Formula; Symmetry; Case; Method; Remark; Result; lab value
Sc₃In₃GaN₇; R3m; +2.25% (0001) biaxial strain, out-of-plane dimension fixed; PBEsol; -; "hole effective mass (harmonic mean over directions) 0.475 m_e; average of the two in-plane principal stresses (tension taken as positive) 10.06 GPa"; -
Mn₂FeO₃; P2/m; ε_biax = -0.75% in the (001) plane; MACE-MPA-0 (machine-learned potential); -; volume 11.4 Å^3/atom; -
InGaSSe; P-6m2; +1.5% (0001) biaxial strain, out-of-plane dimension fixed; HSE06@PBE; -; theoretical band gap 1.02 eV; -
Ti₄InAlC₂; P-6m2; -; r2SCAN; -; average DOS within approximately ±0.2 eV of the Fermi level 0.306 states/eV per atom; -
LiMgPtSn; F-43m; -; vdW-DF-cx; -; K0 88 GPa; -
Ag₂In₃; P-3m1; -; r2SCAN; -; theoretical band gap 0.00 eV; -
Bi₂RuFeO₆; R3; -; PBE; not the ground state; ΔEf -1.03 eV per atom; -
CuPt-ordered Ga₀.₅Al₀.₅As; R3m; +1.5% strain applied along the [0001] axis; GFN1-xTB (tight binding); -; "strain-induced change in total energy 1.505 meV atom⁻¹; uniaxial stress σ (positive in tension) 1.398 GPa"; -
Al6ScInN8; R-3m; -1% biaxial strain in the (0001) plane; PBE; -; "unit-cell parameter a 2.949 Å; length of lattice vector c 58.82 Å; ρ_calc 4.879 g/cm3; ⟨dNN⟩ 2.073 Å; shortest Al–X distance (X in the first shell) 2.034 Å; longest Al–X distance (X = first-shell neighbor) 2.069 Å"; -
ordered PtS₀.₇₅Se₁.₂₅; P3m1; -; optB88-vdW; -; frequency of the lowest Γ-point optical mode (negative values denote imaginary frequencies) 23.67 cm-1; -
CaFeOS; Cmc2₁; under 2 GPa pressure; PBE; -; largest single-site spin moment (m_max) 2.949 μ_B; -
ordered Mg₀.₆Zn₀.₄S; Immm; ε = -3% along [010], all other strain components zero; PBEsol; doubtful; hole effective mass (harmonic mean over directions) 0.683 m_e; -
WMoS₂Se₂; Pm; -; GFN1-xTB (tight binding); doubtful: it relaxed to a cell whose proportions differ from the given one's by over 8%; volume 18.2 Å^3/atom; -
zinc-blende AlAs; F-43m; -; HSE06; -; theoretical direct band gap 2.866 eV; smallest direct gap 2.95 eV (zincblende, 300 K)
zinc metasilicate; C2/m; -; MACE-MPA-0 (machine-learned potential); -; volume 9.9 Å^3/atom; ZnSiO3 (C2/c): volume 11.05 Å³/atom (diffraction)
yttrium orthoaluminate; R32; -; r2SCAN+rVV10; doubtful; hole effective mass (harmonic mean over directions) 1.692 m_e; -
Nb₂S₅; Pbam; -; HSE06; -; theoretical direct band gap 0.953 eV; -
H₂ZnO₂; -; 2D sheet; PBE+D3; -; IP 4.09 eV; -
Ta₄Co₆RhCu; Cm; under 3 GPa pressure; PBEsol; -; net magnetization 0.18 μB/atom; -
W₂Mo₂S₅Se₃; Pm; ε = +2.4% along [100], all other strain components zero; LDA; -; theoretical direct band gap 1.320 eV; -
tetragonal cesium superoxide; -; under 0.5 GPa pressure; PBE; -; "average DOS within approximately ±0.2 eV of the Fermi level 2.212 states/eV per atom; Fermi-surface average of vF 0.867 10⁵ m/s; directionally averaged bare plasma frequency 1.696 eV; unscreened plasma energy in the basal plane 1.292 eV; intraband plasma energy for polarisation parallel to the c axis 2.300 eV; orientation-averaged ρλ product 15.04 10⁻¹⁶ Ω m²"; -
MoSnSe₄; P-6m2; at the lattice parameters of MoReSe₄; vdW-DF-cx; -; theoretical band gap 0.00 eV; -
ZrTe2; -; sheet, +1% uniaxial strain along a shortest lattice vector; CHGNet 0.3.0 (machine-learned potential); -; "strain-induced change in total energy 0.146 meV atom⁻¹; 2D uniaxial stress σ (positive in tension) 0.112 N/m"; -
Ta₂Nb₂WC₅; R-3m; ε_biax = -2% in the (0001) plane; PBE; doubtful: the k-mesh, or the interpolation on it, may be too coarse; average DOS within approximately ±0.2 eV of the Fermi level 0.345 states/eV per atom; -
Ba₂ZrTiO₆; Fm-3m; -; PET-OMat-S (machine-learned potential); -; volume 14.1 Å^3/atom; -
IrNi3Si4; Pm; -2% biaxial strain in the (100) plane; GFN1-xTB (tight binding); doubtful: it relaxed to a cell whose proportions differ from the given one's by over 8%; volume 14.0 Å^3/atom; -
VTi₃Si₄; Pmmm; -; PBEsol; -; "ρ_calc 4.628 g/cm3; ⟨dNN⟩ 2.556 Å; unit-cell parameter a 3.501 Å; length of lattice vector b 4.181 Å; length of lattice vector c 7.523 Å; mean distance d_avg of the 12 nearest atoms from the V site 2.686 Å"; -
Ba₂BiTaO₆; P4/mmm; under 4 GPa pressure; TPSS; -; volume 15.6 Å^3/atom; -
paraelectric lithium tantalate; -; under 12 GPa pressure; PBE; -; volume 10.2 Å^3/atom; LiTaO3 (R3c) at ambient pressure: volume 10.57 Å³/atom (293 K, diffraction)
Ni₂InSb; Pmn2₁; strained +5.4% in shear between [001] and [010]; PBEsol; -; "strain-induced change in total energy 8.172 meV atom⁻¹; shear stress τ 2.904 GPa"; -
ordered Ge₁.₅Si₁.₅N₄; Imm2; -; PBE; -; hole effective mass (harmonic mean over directions) 0.761 m_e; -
Mg₃SSeTe; P3m1; under 2 GPa pressure; HSE03; -; theoretical direct band gap 2.129 eV; -